(104) Sc2ZrNb2Sn2H8 surface (space group P4/mmm, no. 123) | r²SCAN | work function: 3.98 eV
Al2TiV2O10 (space group P21/m, no. 11), temperature: 300 | r2SCAN+U | share of the heat-carrying phonons' scattering that is by four-phonon collisions at 300 K by the Boltzmann equation in r2SCAN+U: 3.3 % | free path beyond which half of the heat is carried at 300 K by the Boltzmann equation in r2SCAN+U: 41.7 nm
Ca2HgSb2 (space group Cmc21, no. 36) | r2SCAN+rVV10 | shear modulus: 24 GPa | Young's modulus: 61 GPa
CO2-I, element: C, hole: whole | r2SCAN, with a whole hole | first inflection of the C K edge with a whole hole: 289.6 eV | first peak of the C K edge with a whole hole: 290.0 eV | cross-section at the first peak of the C K edge with a whole hole: 19.513 Mb | tallest peak of the C K edge with a whole hole: 290.0 eV
FeZn7 (space group Fm-3m) | r2SCAN, with independent particles | film's extinction coefficient k at 193 nm: 2.10 | film's refractive index n at 193 nm: 0.49
AlCr(BO3)2 (space group C2/m, no. 12), temperature: 300, grain: 20 | r²SCAN (remark: without scattering by spins) | lattice thermal conductivity in its best direction at 300 K by the Boltzmann equation in r2SCAN: 44.20 W/(m K) | mean lattice thermal conductivity with one isotope of each element at 300 K by the Boltzmann equation in r2SCAN: 35.47 W/(m K) | lattice thermal conductivity along a at 300 K by the Boltzmann equation in r2SCAN: 33.02 W/(m K) | lattice thermal conductivity along b at 300 K by the Boltzmann equation in r2SCAN: 44.20 W/(m K) | lattice thermal conductivity along c at 300 K by the Boltzmann equation in r2SCAN: 27.76 W/(m K)
HfNb12O29 (space group I-4m2, no. 119) | r²SCAN | formation energy: -2.85 eV per atom
NF3 (space group P-3, no. 147) | r2SCAN+rVV10 | formation energy: -0.56 eV per atom
(110) ZnCo2Se4 surface (space group Fd-3m, no. 227), spin polarisation off | r2SCAN+rVV10 (remark: may be polar) | surface energy: 1.03 J/m²
Zr3Nb2Os3 (space group P63/mcm, no. 193) | PBEsol | shear modulus: 62 GPa | Young's modulus: 167 GPa
ScAsS (space group Pnma, no. 62) | r²SCAN | net magnetic moment: 0.00 μB per atom
LiInTe2 (space group Pmc21) | r2SCAN+rVV10 | static dielectric constant: 9.0 [experiment: LiInTe2 (tetragonal, I-42d): static permittivity 7.9]
Lu2MoO6 (space group P2/c, no. 13) | r2SCAN+U | net magnetic moment: 0.00 μB per atom
Mg3Ga8Se9S6 (space group P1, no. 1) | r²SCAN | net magnetic moment: 0.00 μB per atom
Ga2Al4S9 (space group Cmc21, no. 36) | r²SCAN | volume: 20.3 Å³ per atom
Ba3Ir2O9 (space group P63/mmc, no. 194) | HSE06 | calculated least direct gap: 2.17 eV
Pd19Pt2Au6O30 (space group Cmmm) | r2SCAN, with independent particles | film's extinction coefficient k at 193 nm: 1.55 | film's refractive index n at 193 nm: 1.99
Hf7SiO16 (space group P1) | r2SCAN+rVV10 | volume: 11.1 Å³ per atom
Tb3PSe2 (space group Immm, no. 71) | r²SCAN (remark: 4f moments left out) | net magnetic moment: 0.00 μB per atom
KAl2GeAs (space group P21/c, no. 14) | r2SCAN+rVV10 | lattice thermal conductivity in its best direction at 300 K by the Boltzmann equation in r2SCAN: 7.10 W/(m K)
Pb6Bi4SnTe11Se2 (space group P-1, no. 2), temperature: 600, bands: hse06, doping: 19 | Boltzmann transport with scattering in proportion to the density of states (r2SCAN's bands fitted to HSE06's, with spin-orbit coupling) | Seebeck coefficient with 10¹⁹ electrons per cm³ at 600 K, with scattering in proportion to the density of states: -218 μV/K | Seebeck coefficient with 10¹⁹ holes per cm³ at 600 K, with scattering in proportion to the density of states: 179 μV/K
Cu3Ge (space group P63/mmc, no. 194) | r²SCAN | bulk modulus: 145 GPa
BiSnTe (space group P-3m1, no. 164) | r2SCAN+rVV10 | mean absorption of a small sphere in water from 400 to 700 nm: 11.2 μm² per μm³
GaAlO3 (space group R3c, no. 161) | HSE06 | calculated band gap: 5.88 eV [experiment: GaAlO3 (alloy, R-3c): band gap 6.45 eV (film, XPS energy-loss onset)]
NaLiMg2Al(PO4)3 (space group Iba2, no. 45) | r²SCAN | density: 3.35 g/cm³ | energy above competing phases: 58 meV/atom | cohesive energy: 5.42 eV/atom
NiPt4S5 (space group P42/mmc, no. 131) | r²SCAN | net magnetic moment: 0.00 μB per atom
PmPd2Tl (space group Fm-3m, no. 225) | r²SCAN | density: 11.36 g/cm³ | energy above competing phases: 48 meV/atom | states at Fermi level: 0.58 per eV per atom
Y5Ga2Pb13 (space group Pmm2, no. 25) | r²SCAN | bulk modulus: 51 GPa
BiScO4 (space group P2/c, no. 13) | HSE06 | calculated least direct gap: 2.82 eV | density: 7.04 g/cm³ | energy above competing phases: 54 meV/atom
MgPtO3 (space group C2/m, no. 12) | Boltzmann equation in r2SCAN | share of the lattice thermal conductivity that is tunnelling between modes at 300 K by the Boltzmann equation in r2SCAN: 0.92 % | ratio of the best direction's lattice thermal conductivity to the worst's at 300 K by the Boltzmann equation in r2SCAN: 1.65 | lattice thermal conductivity in its worst direction at 300 K by the Boltzmann equation in r2SCAN: 17.57 W/(m K) | mean width of the phonons, as a share of their frequency, at 300 K by the Boltzmann equation in r2SCAN: 1.01 % | mean lattice thermal conductivity in r2SCAN at 300 K: 24.6 W/(m K)
Ta4C3SCl (space group R3m, no. 160) | PBEsol | formation energy: -0.86 eV per atom
Mo4Zn5Ga5 (space group Cmmm, no. 65), spin-orbit: if heavy | linear response in r2SCAN | electron-phonon coupling λ: 0.49